DFT results

* silica (space group C2, no. 5), (001) in-plane biaxial strain of +2%: DFT-LDA mean atomic volume 17.0 Å³/atom [measured: unstrained SiO2 (P3221): volume = 12.54 Å³/atom (diffraction)]
* ZrMo3Fe3Si6 (space group Cmm2), at 10 GPa: GGA-PBE (remark: not the ground state) mean atomic volume 13.7 Å³/atom
* Ti3IrSi4 (space group Pm): MACE-MPA-0 (machine-learned potential) mean atomic volume 14.3 Å³/atom
* Mo3Ta (space group Cmmm, no. 65): GGA-PBE mean atomic volume 16.4 Å³/atom